Computed values

Q: What does PBE give for BaCuRuAs2 (I-4m2) (+2% uniaxial strain along [001])?
A: The mean transverse normal strain is -0.677 %.

Q: What does r2SCAN+D3(BJ) give for Li2Nb4O11 (C2/m) (pressure: 12 GPa) (remark: doubtful)?
A: The electron band mass is 1.11 m0.

Q: What does optB88-vdW give for MoSeTe (P63mc)?
A: The formation energy from the elements is -0.40 eV atom⁻¹.

Task: estimate the rSCAN result for orthorhombic PtSi (Pnma) (+2.4% biaxial strain in the (001) plane).
Answer: electronic density of states near the Fermi level (within about 0.2 eV) 0.228 states/eV per atom

Task: estimate the PBE+D3(BJ) result for rock-salt ZnO (Fm-3m).
Answer: V/N 10.0 A^3/atom
When ZnO (P63mc) is measured, the volume is 11.90 Å³/atom (293 K, diffraction).

Q: What does PBEsol give for RuCoNi (I4mm) (in the FeCoNi lattice)?
A: The calculated bandgap is 0.00 eV.

Task: estimate the WC result for Mo5B2Si (I4/mcm).
Answer: electronic density of states near the Fermi level (within about 0.4 eV) 0.616 states/eV per atom

Q: What does PET-OMat-S (machine-learned potential) give for ilmenite lithium niobate (under biaxial strain of -2.4% in the (0001) plane)?
A: The strain energy is 12.04 meV per atom and the mean in-plane stress σ∥ (positive = tensile) is -7.184 GPa.

Task: estimate the B3LYP result for MgCd2ZnO4 (Cm).
Answer: calculated bandgap 2.28 eV

Q: What does PET-OMat-S (machine-learned potential) give for TiSi2C3 (P3m1)?
A: The bulk modulus K is 183 GPa.

Q: What does PBEsol give for LiAg3O2 (Ibam) (+2.25% shear strain between [010] and [001])?
A: The calculated lowest direct bandgap is 0.821 eV.

Q: What does r²SCAN give for Ag4GeSiSb4 (Amm2) (remark: doubtful: it includes the strain energy of another functional's geometry)?
A: The formation energy from the elements is 0.32 eV atom⁻¹.

Task: estimate the PBE result for Ga2AlBAs4 (Pm) ([100] axis strained uniaxially by -1.5%).
Answer: electron band mass 0.20 m0

Task: estimate the GW (G0W0@PBE) result for SnSSe (P3m1).
Answer: calculated lowest direct bandgap 1.486 eV

Q: What does MS2 give for cubic SrSnO3 (Pm-3m) (at 2.5 GPa)?
A: The calculated bandgap is 2.01 eV.
When SrSnO3 (Pnma) at ambient pressure is measured, the band gap is 4.1 eV.

Task: estimate the PBEsol result for Sr2TiZrO6 (P4/mmm) (pressure: 4.5 GPa) (remark: doubtful).
Answer: electron band mass 0.63 m0

Q: What does PBEsol give for GeSi11 (Pmm2) ([010] axis strained uniaxially by +1%) (remark: without LO-TO splitting)?
A: The highest Γ-point phonon frequency is 503 cm^-1.

Task: estimate the rev-vdW-DF2 result for CdI2-type platinum diselenide (under biaxial strain of +1% in the (0001) plane).
Answer: calculated bandgap 0.00 eV
Experiment gives PtSe2 (1T, P-3m1) a band gap of 0.62 eV (film, bilayer, scanning tunneling spectroscopy).

Task: estimate the PBEsol result for Cd3HgS3Se (Pm) (+3% uniaxial deformation along [001], cell otherwise fixed) (remark: doubtful: the gap is so narrow that the bands may be inverted).
Answer: electron band mass 0.05 m0

Task: estimate the TPSS result for cobalt monosilicide (P63/mmc) (remark: doubtful).
Answer: mean magnitude of the group velocity on the Fermi surface 3.533 10⁵ m/s

Task: estimate the LDA result for ThNi2P2 (P4/nmm).
Answer: calculated bandgap 0.00 eV

Q: What does HSE06@PBE give for a two-dimensional crystal of Sb2SeTe2 (biaxial strain ε∥ = +1%) (remark: doubtful)?
A: The CBM depth below vacuum is 4.72 eV.

Task: estimate the HSE06 result for a two-dimensional crystal of Hf2PtS5Se (remark: doubtful).
Answer: CBM depth below vacuum 4.58 eV

Q: What does PBEsol give for NbMo3 (P2/m)?
A: The lowest zone-centre optic mode frequency (negative when imaginary) is 180.3 cm^-1.

Q: What does PBEsol give for a two-dimensional crystal of MoSTe?
A: The a is 3.314 angstrom, the mean NN distance is 2.507 angstrom and the z_max − z_min of the atomic positions is 3.369 angstrom.

Task: estimate the HSE06@PBE result for ordered Mg0.5Cd0.5Te (P-4m2) ([001] axis strained uniaxially by -2.4%).
Answer: calculated lowest direct bandgap 2.063 eV

Q: What does PBE+D3(BJ) give for ordered In2S1.5Se1.5 (P2/m)?
A: The bulk modulus K is 37 GPa.

Task: estimate the RPBE result for TiHf2NbSi4 (Pmmm) (remark: doubtful: it includes the strain energy of another functional's geometry).
Answer: formation energy from the elements -0.39 eV atom⁻¹

Q: What does PBE+U give for MgV2F10 (C2/m)?
A: The formation energy from the elements is -3.20 eV atom⁻¹.

Q: What does PBE give for a two-dimensional crystal of arsenic triiodide?
A: The lowest zone-centre optic mode frequency (negative when imaginary) is 27.47 cm^-1.

Q: What does rSCAN give for Sn2GeC (P-4m2) (-1% biaxial strain in the (001) plane)?
A: The calculated bandgap is 0.00 eV.

Q: What does LAK give for HfMn2 (P63/mmc) (-2% biaxial strain in the (11-20) plane)?
A: The electronic density of states near the Fermi level (within about 0.4 eV) is 1.067 states/eV per atom.